With HSE06@PBE, we obtain for LaBiAl2O6 [I-42m, tetragonal] a calculated largest energy gap near the Fermi level of 3.910 eV and a calculated HOMO-LUMO gap of 3.910 eV.
Calculations on the point defect Si_Al in Ga3AlN4 [P-43m, cubic] (sublattice concentration 1/4) with DFT-r2SCAN yield a calculated largest energy gap near the Fermi level of 2.771 eV and a calculated HOMO-LUMO gap of 0.000 eV. Experiment gives Ga3AlN4 (alloy, P63mc) a band gap of 3.95 eV (film, 106 nm, 300 K, spectroscopic ellipsometry).
Calculations on Sc2InN3 [C2/m] with DFT (LDA) yield a calculated largest energy gap near the Fermi level of 0.906 eV and a calculated HOMO-LUMO gap of 0.906 eV.
Calculations on the point defect Ga_Si in wurtzite silicon carbide (doped with 5.56% gallium) with TPSS yield a calculated largest energy gap near the Fermi level of 2.170 eV and a calculated HOMO-LUMO gap of 0.000 eV. Experimentally, undoped SiC (2H, P63mc) has a band gap of 3.33 eV.